Calculated properties

Ti2O in Pnnm by DFT-r2SCAN -> atomic volume 12 Å^3/atom
LaHfO in P4/nmm by DFT-r2SCAN -> atomic volume 22 Å^3/atom
Cu4BiO3 in P-1 by r2SCAN+rVV10 -> atomic volume 13 Å^3/atom
Ni2Bi2S5 in C2/m by r2SCAN+rVV10 -> atomic volume 21 Å^3/atom
Nb3As4 in I-43d by r2SCAN+rVV10 -> atomic volume 17 Å^3/atom
Mo9Ge in P4/n by DFT-r2SCAN -> atomic volume 15 Å^3/atom
Nb2VO3 in P4/mmm by DFT-r2SCAN -> atomic volume 12 Å^3/atom
Sc3Zr3OsSb2 in P-62m by DFT-PBEsol -> atomic volume 22 Å^3/atom
Be3NiP2 in Pn-3m by DFT-r2SCAN -> atomic volume 11 Å^3/atom
Sr3YFeN4 in P21/m by DFT-r2SCAN -> atomic volume 18 Å^3/atom
tetragonal BaO2 in I4/mmm by DFT-r2SCAN -> atomic volume 17 Å^3/atom; vs measured: volume 16.33 Å³/atom (diffraction)
Bi20Ag9CrNa10Cs40 in P-1 by DFT-r2SCAN -> atomic volume 48 Å^3/atom
Cu2CoGeAs3 in P2/c by r2SCAN+rVV10 -> atomic volume 16 Å^3/atom
HgAgSe2 in R-3m by r2SCAN+rVV10 -> atomic volume 22 Å^3/atom
Co2Y2Se5 in P-4m2 by r2SCAN+rVV10 -> atomic volume 23 Å^3/atom
PdGa2O3 in Pm by DFT-r2SCAN -> atomic volume 11 Å^3/atom
GaMn2SrGe in I4mm by DFT-r2SCAN -> atomic volume 21 Å^3/atom
Ca2OSe in Pmmn by DFT-r2SCAN -> atomic volume 20 Å^3/atom
Ag2Pd5Si3 in Pmc21 by DFT-r2SCAN -> atomic volume 15 Å^3/atom
V5Ba2Sb5 in I4/m by DFT-r2SCAN -> atomic volume 29 Å^3/atom
TiLaO3 in R-3c by r2SCAN+U -> atomic volume 13 Å^3/atom; vs measured: TiLaO3 (Pm-3m): volume 12.05 Å³/atom (diffraction)
VMn3Al2C2 in P63/mmc by DFT-r2SCAN -> atomic volume 12 Å^3/atom
Zr2Cu2O5 in P21/c by DFT-r2SCAN -> atomic volume 14 Å^3/atom
IrKO4 in I41/amd by DFT-HSE06 -> atomic volume 19 Å^3/atom